Zn2CdO3 in Cmc21, +3% biaxial strain in the (001) plane, other dimensions held by PET-OMat-S+D3(BJ) (machine-learned potential) (remark: without LO-TO splitting) → top zone-centre optical mode 473 cm⁻¹
w-BN in P63mc by PBE+D4 (remark: without LO-TO splitting) → top zone-centre optical mode 1121 cm⁻¹ [lab value: BN (hexagonal, AA' stacking, P63/mmc): highest zone-centre phonon = 1367 cm⁻¹ (infrared spectroscopy)]
2H-TaS2 in P63/mmc by vdW-DF-C09 (remark: without LO-TO splitting) → top zone-centre optical mode 400 cm⁻¹ [lab value: highest zone-centre phonon = 404 cm⁻¹ (2H, single crystal, 300 K, Raman spectroscopy)]
smithsonite (ZnCO3) in R-3c by DFT (PBEsol) (remark: without LO-TO splitting) → top zone-centre optical mode 1401 cm⁻¹ [lab value: highest zone-centre phonon = 1408 cm⁻¹ (powder, Raman)]
fluorite-type cobalt disilicide in Fm$\bar{3}$m, no. 225, -0.8% biaxial strain in the (110) plane by PET-MAD-S 1.6 (machine-learned potential) (remark: without LO-TO splitting) → top zone-centre optical mode 322 cm⁻¹
Ni4SiGe3 in I4mm by MACE-MPA-0 (machine-learned potential) (remark: without LO-TO splitting) → top zone-centre optical mode 336 cm⁻¹
Al$_4$As$_3$P in P3m1, no. 156 by GFN1-xTB (tight binding) (remark: without LO-TO splitting) → top zone-centre optical mode 414 cm⁻¹
Al$_2$NbSbO$_8$ in Cm, no. 8 by r2SCAN meta-GGA (remark: without LO-TO splitting) → top zone-centre optical mode 945 cm⁻¹
rock-salt barium sulphide, +1% uniaxial strain along [001] by DFT (PBEsol) (remark: without LO-TO splitting) → top zone-centre optical mode 150 cm⁻¹ [lab value: unstrained BaS (Fm-3m): highest zone-centre phonon = 150 cm⁻¹ (infrared reflection TO mode)]
ScGaS$_3$ in P3m1, no. 156, at 0.5 GPa by PBE+D3(BJ) (remark: without LO-TO splitting) → top zone-centre optical mode 424 cm⁻¹
ZrCd$_3$ in Pm$\bar{3}$m, no. 221 by AM05 (remark: without LO-TO splitting) → top zone-centre optical mode 185 cm⁻¹
L12 LaPd$_3$, -1% biaxial strain in the (001) plane by PET-MAD-S 1.6 (machine-learned potential) (remark: without LO-TO splitting) → top zone-centre optical mode 155 cm⁻¹
AuScTi$_2$O$_6$ in Pmm2, no. 25 by SevenNet-0 (machine-learned potential) (remark: without LO-TO splitting) → top zone-centre optical mode 706 cm⁻¹
AuZn$_2$ in I4/mmm, no. 139, +2.25% uniaxial strain along [110] by PET-MAD-S 1.6 (machine-learned potential) (remark: without LO-TO splitting) → top zone-centre optical mode 172 cm⁻¹
MoReS$_4$, atomically thin sheet, +0.8% biaxial strain in its plane by PET-OMAD-S (machine-learned potential) (remark: without LO-TO splitting) → top zone-centre optical mode 405 cm⁻¹
gallium(III) antimonide by DFT (PBEsol) (remark: without LO-TO splitting) → top zone-centre optical mode 221 cm⁻¹ [lab value: highest zone-centre phonon = 226 cm⁻¹ (by Raman scattering, on a bulk sample)]
SnTeO$_5$ in Pnma, no. 62 by DFT (PBE) (remark: without LO-TO splitting) → top zone-centre optical mode 916 cm⁻¹
Sc$_2$InN$_3$ in P$\bar{3}$m1, no. 164, +3% biaxial strain in the (0001) plane, other dimensions held by DFT-LDA (remark: without LO-TO splitting) → top zone-centre optical mode 584 cm⁻¹
Sc$_2$GaAlO$_6$ in Cm, no. 8 by MACE-MPA-0 (machine-learned potential) (remark: without LO-TO splitting) → top zone-centre optical mode 718 cm⁻¹
Co$_2$Al$_{13}$Cd in Amm2, no. 38 by PET-OMat-S (machine-learned potential) (remark: doubtful: it relaxed to a cell whose proportions differ from the given one's by over 8%; without LO-TO splitting) → top zone-centre optical mode 393 cm⁻¹
GeSi$_3$O$_8$ in Immm, no. 71 by PET-OMat-S (machine-learned potential) (remark: without LO-TO splitting) → top zone-centre optical mode 877 cm⁻¹
TiTaRuCo in P4mm, no. 99 by DFT (PBE) (remark: without LO-TO splitting) → top zone-centre optical mode 289 cm⁻¹
CdZnS$_2$ in P$\bar{4}$m2, no. 115 by PET-OMAD-S (machine-learned potential) (remark: without LO-TO splitting) → top zone-centre optical mode 304 cm⁻¹
SnPbSe2 in R-3m, -1.2% biaxial strain in the (10-10) plane by PET-MAD-S 1.6 (machine-learned potential) (remark: without LO-TO splitting) → top zone-centre optical mode 137 cm⁻¹